Simulation summary

Formula  Symmetry  System  Theory  Remark  Result  measured
Bi2Se3 (010)  #62  thickness t = 6.2 Å  PBEsol  -  surface energy per unit area 0.4 J/m2  -
Sn4SSe2Te  #6  -  rev-vdW-DF2  -  lattice parameter a 4.574 angstrom; lattice parameter b 4.219 angstrom; length of lattice vector c 11.67 angstrom; density ρ 5.845 g/cm³; avg. NN distance rNN 2.771 angstrom; angle β between the conventional lattice vectors a and c 90.05 deg  -
ZnInAlO4  R3m  (11-20) surface, 4.9 Å film  WC  -  computed lowest direct band-gap energy E_dir 1.304 eV  -
GeAsSe  #52  2D form, 2-layer slab  PET-OMat-S+D3(BJ) (machine-learned potential)  -  cleavage energy Ecl 0.3 J/m2  -
PtCrSe4  -  2D form  r2SCAN  -  vacuum work function 6.0 eV  -
Sc7Cl10  C2/m  O substituting for Cl (site 2 of 5), 1 in 20  PBEsol  -  energy of substitution -2.4 eV  -
W2Te3S  -  sheet  PBE  doubtful: it includes the strain energy of another functional's geometry  ΔHf -0.2 eV per atom  -
face-centered cubic Sn  -  neutral monovacancy, 27-atom supercell, elemental reference states  r2SCAN  doubtful  E_form 0.1 eV  Sn (β, I41/amd): vacancy formation energy = 0.51 eV
GeSb2Se4  #160  2D form, 1-layer-thick film  r2SCAN  doubtful  valence band maximum below the vacuum level 5.8 eV  -
ZnCdBe2Te3Se  #8  -  PBEsol  -  cell volume per atom 25 Å^3/atom  -
NiPdSi2 (001)  #4  thickness t = 4.6 Å  PBE  -  vacuum work function 4.8 eV  -
Mo2WNbS8  #25  vanadium-on-Mo substitution (site 1 of 2), substitution level 1/4  rev-vdW-DF2  -  lattice parameter a 3.210 angstrom; lattice parameter b 12.16 angstrom; length of lattice vector c 5.555 angstrom; average of the 6 shortest interatomic distances from the doping site 2.372 angstrom; atomic volume change ΔΩ/Ω0 -0.371 %  -
Ge3C (100)  #115  thickness t = 9.1 Å  PBEsol  -  DOS within ~0.2 eV of EF 0.224 states/eV per atom  -
SnS2  Fd-3m  (001) surface, 10.5 Å film  r2SCAN  -  EA 5.0 eV  SnS2 (2H polytype, hexagonal layered, P-3m1): electron affinity = 4.16 eV (single crystal, (001) face, 300 K, IPES and XPS secondary electron cut-off)
MnPtSb  F-43m  neutral Pt vacancy, 24-atom cell  r2SCAN  -  DOS within ~0.4 eV of EF 0.336 states/eV per atom; spin polarisation in the vicinity of the Fermi level 42.20 %; total magnetic moment per cell 33.21 Bohr magnetons; largest local magnetic moment (spin contribution) 4.170 Bohr magnetons  -
Ti3ZrSi8  #38  neutral vacancy on the Ti sublattice (site 2 of 2), calculated in a cell of 36 atoms  r2SCAN  -  mean radial displacement of the defect's first coordination shell (positive outward) -0.089 angstrom; largest displacement of a host atom 0.152 angstrom  -
InN  F-43m  -  HSE06  -  computed energy gap 0.5 eV  band gap = 0.61 eV (zincblende, direct)
AgPS3  C2/m  -  MS2  -  computed energy gap 1.7 eV  -
ZnMgSSe  #156  neutral vacancy on the Mg sublattice, calculated in a cell of 36 atoms  HSE06  doubtful  computed largest eigenvalue gap in the neighborhood of the Fermi level 1.972 eV; total magnetic moment per cell 2 Bohr magnetons; largest local magnetic moment (spin contribution) 0.353 Bohr magnetons  -
AlGaN2 (11-20)  #156  thickness t = 9.5 Å  MACE-MPA-0+D3(BJ) (machine-learned potential)  -  surface energy per unit area 2.2 J/m2  -
PbSnSeTe  R3m  neutral Pb vacancy, 28-atom cell  PBE  -  computed largest eigenvalue gap in the neighborhood of the Fermi level 0.548 eV; computed gap between the highest occupied and lowest unoccupied levels 0.000 eV  -
ReMoS2Se2  #8  2D form, 1-layer-thick film  PBE+D3(BJ)  -  DOS within ~0.2 eV of EF 0.475 states/eV per atom  -
Ga2InAl5P2As6  #6  -  GFN1-xTB (tight binding)  -  isotropic aggregate VS 2.609 km/s; θD from the mean sound velocity 308.1 K  -
BaSi2  I41/amd  -  PBE  -  cell volume per atom 26 Å^3/atom  BaSi2 (P-3m1): volume = 25.20 Å³/atom (diffraction)